Simulation summary

Within PET-MAD-S 1.6 (machine-learned potential), NbMoW5 (Cm) is found to have an atomic volume of 16.2 Å^3/atom.
Within PET-MAD-S 1.6 (machine-learned potential), Ca6La3Al2GaN3 (C2/m, monoclinic) is found to have a bulk modulus K of 58 GPa.
Within HSE06, a neutral chlorine-on-copper antisite (Cl_Cu) in La5Cu4P4O4Cl2 (I4/mmm, tetragonal) (supercell size: 38 atoms) (remark: doubtful: the cell, or its vacuum, may be too small for this result) is found to have a density of states within about 0.4 eV of the Fermi energy of 0.129 states/eV per atom.
tetragonal sodium borohydride (P42/nmc, tetragonal) was studied in HSE06, where its calculated E_gap equals 7.64 eV.
intermetallic Mg4Pt2Ag5Pd (Cm, monoclinic) was studied in PBEsol, where its enthalpy of formation equals -0.35 eV atom⁻¹.
Within PET-OMat-S (machine-learned potential), lithium incorporated on the gallium sublattice (Li_Ga) (site 2 of 3) in intermetallic Y2PdAu3Ga4 (C222, orthorhombic) (substitution level 1/12) is found to have a substitution energy of -0.07 eV.
The (100) surface of titanium indium antimonide (Ti5In2Sb) (I4/mmm, tetragonal) (thickness t = 4.1 Å) was studied in HSE06, where its density of states within about 0.2 eV of the Fermi energy equals 0.553 states/eV per atom.
Magnesium incorporated on the indium sublattice (Mg_In) (site 3 of 3) in indium aluminum phosphide (InAlP2) (Pm, monoclinic) (substitution level 1/6) was studied in PBEsol, where its calculated width of the largest electronic gap close to E_F equals 1.378 eV and its calculated HOMO-LUMO energy gap ΔE_HL equals 0.000 eV. When In0.5Al0.5P (zincblende random alloy, F-43m) is measured, the smallest direct gap is 2.6 eV (film, low-temperature optical absorption).
Within optB86b-vdW, the (110) surface of tin bismuth telluride (Sn4BiTe5) (I4/m, tetragonal) (thickness t = 21.1 Å) (remark: doubtful) is found to have a density of states within about 0.2 eV of the Fermi energy of 0.464 states/eV per atom.
Within HSE06, Mo substituting for Cr in CrRh7 (Fm-3m) (1 in 4) (remark: doubtful) is found to have a net spin magnetization integrated over the cell of 8.745 Bohr magnetons.
Within LDA, Fe substituting for Cu in Cu3AsS4 (P-43m) (1 in 12) (remark: doubtful: it includes the strain energy of another functional's geometry) is found to have a substitution energy of 0.17 eV.
Within HSE06, Mn substituting for Ti in Ti2PtCuAl2 (P-6m2) (1 in 16) (remark: doubtful: the cells may be in different spin or electronic states, so their differences needn't come from the stated change) is found to have a substitution energy of -1.34 eV.
Within HSE06, the (110) surface of AcOH (F-43m, cubic) (thickness t = 8.3 Å) is found to have a calculated E_gap of 4.02 eV.
RbPtO6I (P312, trigonal) was studied in PBEsol, where its enthalpy of formation equals -0.82 eV atom⁻¹.
A neutral vacancy on the niobium sublattice (V_Nb) in intermetallic ZrNbAl4 (F-43m, cubic) (24-atom supercell, elemental reference states) was studied in PET-MAD-S 1.6 (machine-learned potential), where its formation energy E_f equals 2.76 eV.
Within HSE06, the (110) surface of intermetallic Y4AgZn (P4/mmm, tetragonal) (thickness t = 5.0 Å) is found to have a calculated E_gap of 0.00 eV.
Within r2SCAN+rVV10, a neutral gallium-on-manganese antisite (Ga_Mn) (site 1 of 2) in indium manganese gallium oxide (InMn2GaO6) (R3, rhombohedral) (40-atom supercell, elemental reference states) (remark: doubtful: it includes the strain energy of another functional's geometry) is found to have a formation energy E_f of 0.35 eV.
Within r²SCAN, a neutral vacancy on the potassium sublattice (V_K) (4-fold site) in potassium beryllium arsenide (K4BeAs2) (R-3m, rhombohedral) (49-atom supercell, elemental reference states) is found to have a formation energy E_f of 1.87 eV.
lanthanum gold zinc silicide (La2AuZnSi2) (P-6m2, hexagonal) was studied in r2SCAN+SOC, where its density of states within about 0.4 eV of the Fermi energy equals 0.609 states/eV per atom.
Within r²SCAN, the (110) surface of intermetallic Mg3PtAu2 (P4/mmm, tetragonal) (thickness t = 6.7 Å) is found to have a surface energy of 1.03 J/m².
A neutral vacancy on the antimony sublattice (V_Sb) (4-fold site) in barium platinum antimonide (BaPt2Sb2) (C2/m, monoclinic) (supercell size: 40 atoms) was studied in r²SCAN, where its density of states within about 0.4 eV of the Fermi energy equals 0.459 states/eV per atom.
The (11-20) surface of CdHg4Se2Te3 (R3m, rhombohedral) (thickness t = 6.8 Å) was studied in PBEsol, where its surface energy equals 0.21 J/m².
Within HSE06, a neutral vacancy on the tungsten sublattice (v_W) in intermetallic VWIr2 (P4/mmm, tetragonal) (32-atom supercell, elemental reference states) (remark: doubtful: it includes the strain energy of another functional's geometry) is found to have a formation energy E_f of 3.36 eV.
Within PBEsol, intermetallic Au2Cu3In (P-62m, hexagonal) is found to have an enthalpy of formation of 0.00 eV atom⁻¹.
P substituting for Zn in wurtzite ZnO (P63mc) (1 in 24) was studied in PBEsol, where its substitution energy equals 2.02 eV.
A neutral Pt-on-Te antisite in PtSnTe (Pca21) (24-atom cell) was studied in LDA, where its density of states within about 0.4 eV of the Fermi energy equals 0.220 states/eV per atom.
Within PBEsol, intermetallic Au2Ga2Sn (P63/mmc, hexagonal) (remark: without LO-TO splitting) is found to have a highest-frequency Γ mode without LO–TO splitting of 172 cm⁻¹.
Within HSE06, the (100) surface of silver cadmium gallium oxide (AgCd2GaO4) (I-42m, tetragonal) (thickness t = 7.7 Å) is found to have a calculated smallest valence-to-conduction band gap at the same k-point of 1.858 eV.
Within MS0, MoGe5N8 (Pm) (middle pair) (remark: doubtful: it includes the strain energy of another functional's geometry) is found to have an energy change ΔE on forming the pair from isolated defects of -0.264 eV.
A neutral vacancy on the ruthenium sublattice (V_Ru) in LaRu2GeP (I4mm, tetragonal) (supercell size: 25 atoms) was studied in r²SCAN, where its mean outward displacement of first-shell atoms from the defect site equals -0.135 Å and its largest host-atom relaxation distance equals 0.236 Å.
intermetallic Nb4W3 (R-3m, rhombohedral) was studied in MACE-MPA-0 (machine-learned potential), where its lowest optical phonon frequency at Γ (imaginary shown as negative) equals 120.5 cm⁻¹.
Within optB88-vdW, the (11-20) surface of BaSrNCl (R3m, rhombohedral) (thickness t = 3.9 Å) is found to have an electron affinity of 1.84 eV.